Calculated properties

sX-LDA gives STeZn2 in P3m1 a theoretical energy band gap of 0.95 eV. Experiment gives ZnS0.5Te0.5 (alloy) a band gap of 2.36 eV.
TPSSh gives Br2HK in R-3m (-3.6% strain along [1-100], no Poisson relaxation) a theoretical energy band gap of 5.64 eV.
HSE06+D3(BJ) predicts that laitakarite (Bi4Se3) has a theoretical energy band gap of 0.00 eV.
HSE06 predicts that BiNaO6Ti2 in R3 has a theoretical energy band gap of 4.16 eV. Experimentally, Bi0.5Na0.5TiO3 (rhombohedral perovskite, R3c) has a band gap of 3.3 eV.
HSE06 gives Al3GaIn3Sb7 in R3m a theoretical energy band gap of 0.60 eV.
HSE06 predicts that LiTa2 in P21/m (at 10 GPa) has a theoretical energy band gap of 0.00 eV.
HSE06 predicts that O7Sc2Ti2 in C2/m has a theoretical energy band gap of 5.43 eV.
sX-LDA gives AlGaIn2Se4 in C2 (in the In2AlGaS4 lattice) a theoretical energy band gap of 0.29 eV.
LC-ωPBE gives anhydrite (CaSO4) in Cmcm (+1.6% uniaxial strain along [100]) a theoretical energy band gap of 13.84 eV.
rev-vdW-DF2 predicts that LaPtGe2Si in I4mm has a theoretical energy band gap of 0.00 eV.
HSE06 predicts that Ag2GeMgSe4 in I-4 (+0.8% uniaxial strain parallel to [100]) has a theoretical energy band gap of 1.59 eV.
r²SCAN+SOC gives Cd3Cl3P in Pm a theoretical energy band gap of 1.64 eV. In the lab, Cd3Cl3P (phase not stated) shows an optical gap of 2.7 eV (UV-visible absorption).
WC gives AuGaSe2 in P42/m a theoretical energy band gap of 2.33 eV.
DD-r²SCANH gives CCdN2 in R-3m a theoretical energy band gap of 4.33 eV.
MS2 gives AsPRb2S4 in P1 a theoretical energy band gap of 2.23 eV.
PBEsol+DMFT gives Ti2GaC in R-3m a theoretical energy band gap of 0.00 eV.
GGA-PBEsol predicts that AlGa4InSb6 in P3m1 (-1.5% uniaxial strain parallel to [11-20]) has a theoretical energy band gap of 0.00 eV.
HSEsol predicts that SiTiV in P4/nmm has a theoretical energy band gap of 0.00 eV.
GGA-PBEsol gives CuPd2Sn4 in R-3m a theoretical energy band gap of 0.00 eV.
BEEF-vdW predicts that La6ZnGaIn4 in I4/mmm has a theoretical energy band gap of 0.00 eV.
PBEsol+D3 gives Ba2IBr3 in P-4m2 a theoretical energy band gap of 4.03 eV.
HSE06 predicts that C2InV3 in P63/mmc has a theoretical energy band gap of 0.00 eV.
HSE06 predicts that Cu2Mg3NiY6 in Cmmm (biaxially strained by -0.5% in the (010) plane) has a theoretical energy band gap of 0.00 eV.
GW (G0W0@r²SCAN) predicts that AsCdGaSe in R3m (in the CdGaAsS lattice) has a theoretical energy band gap of 1.59 eV.